DFT (LDA) run on SnZrS₄ (space group P-3m1) finished: cell volume per atom = 21.3 A^3/atom
RPBE run on NiTlCs₂F₆ (space group Fm-3m), at p = 5 GPa finished: magnetic moment = 0.13 μ_B/atom
TPSS run on MnCuO₂ (space group P-1) finished: largest single-site spin moment (m_max) = 3.495 μ_B; vs expt.: ordered moment 3.03 μB (triclinic low-temperature crednerite (C-1 setting), for Mn, 4 K, neutron powder diffraction)
DFT-HSE06 run on brookite TiO₂ finished: calculated smallest valence-to-conduction band gap at the same k-point = 3.791 eV; vs expt.: band gap 3.0 eV (brookite)
PBE+D3(BJ) run on MoSnS₄ (space group P-6m2), (0001) biaxial strain, ε∥ = +2%, ε⊥ = 0 finished: nearest-neighbor distance averaged over all atoms = 2.522 Å, shortest Mo–neighbor distance in the first coordination shell = 2.475 Å, maximum distance from Mo to its first-shell neighbors = 2.475 Å
DFT (LDA) run on Al₂PAs (space group P3m1) finished: bulk modulus B = 82 GPa
DFT-r2SCAN run on Ge₂Sn (space group P-3m1) finished: DOS within ~0.2 eV of EF = 0.048 states/eV per atom
PET-MAD-S 1.6+D3(BJ) (machine-learned potential) run on AlIn₂P₃ (space group P3m1), -1.6% axial strain in the [0001] direction finished: cell volume per atom = 23.4 A^3/atom
GW (G0W0 from PBE) run on ZnAgLaAs₂ (space group P3m1) finished: calculated band gap = 0.25 eV
DFT-PBEsol run on PbGe (space group F-43m) finished: DOS within ~0.2 eV of EF = 0.163 states/eV per atom, average band velocity magnitude at EF = 8.249 10⁵ m/s
B3LYP run on double perovskite BiCuCs₂Br₆ finished: calculated smallest valence-to-conduction band gap at the same k-point = 3.142 eV
PET-MAD-S 1.6 (machine-learned potential) run on IrWO₆ (space group P4/mmm) finished: cell volume per atom = 13.4 A^3/atom
DFT-PBEsol run on HfErC₄ (space group Pmmm) finished: DOS within ~0.2 eV of EF = 0.867 states/eV per atom, near-EF spin polarization = -78.45 %, largest single-site spin moment (m_max) = 2.351 μ_B
DFT-PBE run on MnTiSr₂O₆ (space group P4/mmm), at p = 4 GPa (remark: not the ground state) finished: magnetic moment = 0.30 μ_B/atom
HSE06@PBE run on Bi₂Te₂Se, atomically thin sheet, cell parameters taken from Bi₂Te₂S (remark: doubtful) finished: E_vac − E_VBM = 5.63 eV
DFT-PBE run on Pb₂BaAs₂O₈ (space group P1), (010) biaxial strain, ε∥ = +2%, ε⊥ = 0 finished: reciprocal of the direction-averaged inverse hole effective mass = 1.876 mₑ, strain energy = 4.491 meV per atom, mean biaxial stress (tension positive) = 2.047 GPa
CHGNet 0.3.0 (machine-learned potential) run on MgCNi3 (space group Pm-3m) finished: cell volume per atom = 10.9 A^3/atom
LDA (VWN) run on PdCo₃ (space group Imm2), nonmagnetic calculation finished: DOS within ~0.4 eV of EF = 2.536 states/eV per atom
DFT-PBEsol run on CdSn3O4 (space group Pm-3m), on the lattice of CdNi3O4 finished: calculated band gap = 0.00 eV
PET-OMat-S (machine-learned potential) run on Al₁₀NiW (space group P312) finished: elastic modulus C44 = 41.55 GPa
optB88-vdW run on hexagonal WN (space group P-6m2) finished: DOS within ~0.2 eV of EF = 0.524 states/eV per atom, average band velocity magnitude at EF = 6.916 10⁵ m/s
optB88-vdW run on ZrPbY₂O₆ (space group R32) finished: calculated smallest valence-to-conduction band gap at the same k-point = 1.970 eV
DFT-PBEsol run on PtNiFe₂B₄ (space group Pm), (001) in-plane biaxial strain of -3% finished: magnetic moment = 0.08 μ_B/atom
r2SCAN+D3(BJ) run on SbB3N4 (space group Imm2) finished: DOS within ~0.2 eV of EF = 0.204 states/eV per atom
DFT-PBE run on PbGe9 (space group Imm2) finished: formation energy from the elements = 0.07 eV per atom
DFT-PBEsol run on PdK₂C₂ (space group P-3m1), (10-10) in-plane biaxial strain of -0.75% (remark: without LO-TO splitting) finished: maximum zone-center phonon frequency (no LO-TO splitting) = 1850 cm⁻¹; vs expt.: unstrained PdK2C2 (P-3m1): highest zone-centre phonon 1850 cm⁻¹ (powder, Raman)
DFT-PBE run on MnCoNi2 (space group Pmmm), -1.6% biaxial strain in the (001) plane (remark: not the ground state) finished: DOS within ~0.2 eV of EF = 1.005 states/eV per atom, average band velocity magnitude at EF = 2.488 10⁵ m/s, near-EF spin polarization = -15.10 %, largest single-site spin moment (m_max) = 3.035 μ_B, strain energy = 6.506 meV per atom, mean biaxial stress (tension positive) = -5.269 GPa
DFT-r2SCAN run on ZrO₂ (space group Pca2₁), +1.2% axial strain in the [100] direction finished: unit-cell parameter a = 5.351 Å, b-axis lattice constant = 5.059 Å, c-axis lattice parameter = 5.090 Å, density = 5.940 g cm⁻³, nearest-neighbor distance averaged over all atoms = 2.068 Å, shortest Zr–neighbor distance in the first coordination shell = 2.038 Å; vs expt.: ZrO2 (Pca21): a = 5.26, b = 5.068, c = 5.077 Å (diffraction, on the paper's own axes); unstrained ZrO2 (phase not stated): density 5.75 g/cm³ (ceramic, listed as bulk density)
SevenNet-l3i5+D3(BJ) (machine-learned potential) run on AlCuF₄ (space group Cmmm) finished: cell volume per atom = 11.8 A^3/atom
WC run on L10 FeNi finished: magnetic moment = 1.62 μ_B/atom; vs expt.: Fe0.5Ni0.5 (alloy, Fm-3m): saturation moment per atom 1.69 μB (experimental value quoted from Swartzendruber et al.)
rigid-ion Morse (force field) run on NiO (space group P6₃/mmc) finished: cell volume per atom = 11.0 A^3/atom; vs expt.: NiO (Fm-3m): volume 9.12 Å³/atom (diffraction)
HSEsol run on CrSi2 (space group P6422), +1.2% uniaxial strain along [0001] finished: calculated smallest valence-to-conduction band gap at the same k-point = 1.614 eV; vs expt.: unstrained CrSi2 (P6222): smallest direct gap 0.67 eV (optical absorption)